We ran DFT (PBE) on YPS4 in #82 and found that its mean atomic volume is 25 Å³/atom. When YPS4 (I41/acd) is measured, the volume is 22.47 Å³/atom (diffraction).

When rhombohedral LaGaO3 in R-3c (+2.4% biaxial strain in the (0001) plane) is calculated with DFT (PBE), the mean atomic volume is 13 Å³/atom. When unstrained LaGaO3 (R-3c) is measured, the volume is 11.91 Å³/atom (diffraction).

When SnZrPb2O6 in #25 is calculated with SevenNet-0 (machine-learned potential), the mean atomic volume is 15 Å³/atom.

We ran PET-OMat-S+D3(BJ) (machine-learned potential) on AlIn2SbAs2 in #156 (under biaxial strain of +1.6% in the (0001) plane) and found that its mean atomic volume is 29 Å³/atom.

When laitakarite (Bi4Se3) in R-3m (+3% biaxial strain in the (11-20) plane) is calculated with PET-OMat-S+D3(BJ) (machine-learned potential), the mean atomic volume is 31 Å³/atom. Measurements on unstrained Bi4Se3 (R-3m) find a volume of 30.08 Å³/atom (diffraction).

We ran CHGNet 0.3.0 (machine-learned potential) on NiTiSi2 in #31 (under biaxial strain of +0.8% in the (001) plane) and found that its mean atomic volume is 13 Å³/atom.

We ran DFT-LDA on Sc3B5N8 in #25 and found that its mean atomic volume is 9 Å³/atom.

When AlGa2SbAs2 in P3m1 is calculated with DFT (PBEsol), the mean atomic volume is 25 Å³/atom.

When Zn6Cd2S7Se in #156 (under biaxial strain of +0.8% in the (0001) plane) is calculated with Stillinger-Weber (force field), the mean atomic volume is 22 Å³/atom.

When rock salt LiCl in #225 is calculated with r2SCAN meta-GGA, the mean atomic volume is 16 Å³/atom. Experimentally, LiCl (Fm-3m) has a volume of 17.00 Å³/atom (diffraction).

When ordered CoSi0.25Ge0.75 in #8 is calculated with MACE-MPA-0 (machine-learned potential), the mean atomic volume is 13 Å³/atom.

We ran SevenNet-l3i5 (machine-learned potential) on Zn5SSe2Te2 in #160 and found that its mean atomic volume is 25 Å³/atom.

We ran DFT (PBEsol) on C14 TiZn2 in P63/mmc (-1.5% biaxial strain in the (0001) plane) and found that its mean atomic volume is 14 Å³/atom. In experiments on unstrained TiZn2 (P63/mmc), the volume is 15.19 Å³/atom (diffraction).

We ran DFT-LDA on Ga3AlCdMgSe8 in #160 and found that its mean atomic volume is 22 Å³/atom.

When Sn in #221 is calculated with PET-OMat-S (machine-learned potential), the mean atomic volume is 29 Å³/atom. Experiment gives Sn (I41/amd) a volume of 27.06 Å³/atom (298 K, diffraction).

When SnPdCuAg in #160 (pressure: 9 GPa) is calculated with PET-OMAD-S (machine-learned potential), the mean atomic volume is 15 Å³/atom.

We ran PBE+D3(BJ) on MoSTe in #160 and found that its mean atomic volume is 20 Å³/atom.

We ran PET-MAD-S 1.6 (machine-learned potential) on CuAl in #166 and found that its mean atomic volume is 13 Å³/atom. Experiment gives CuAl (C2/m) a volume of 14.03 Å³/atom (diffraction).

When CuGaCl2Br2 in Cm is calculated with DFT-LDA, the mean atomic volume is 22 Å³/atom.

When TiGeSiO6 in #3 (under biaxial strain of -1% in the (001) plane) is calculated with rigid-ion Morse (force field), the mean atomic volume is 16 Å³/atom.

When Al2NP in #160 (under biaxial strain of +1.5% in the (0001) plane) is calculated with PET-MAD-S 1.6 (machine-learned potential), the mean atomic volume is 15 Å³/atom.

When Sc4YN5 in #139 is calculated with PET-OMat-S (machine-learned potential), the mean atomic volume is 12 Å³/atom.

We ran SevenNet-l3i5 (machine-learned potential) on ScAuO3 in #15 and found that its mean atomic volume is 13 Å³/atom.

When CsRbAg2F6 in P4/mmm (P4/mmm order with 33% unlike pairs) is calculated with r2SCAN meta-GGA (remark: doubtful: the cells may differ in a second way, such as a distortion that only some of them made, so their differences needn't come from the stated change), the mean atomic volume is 17 Å³/atom.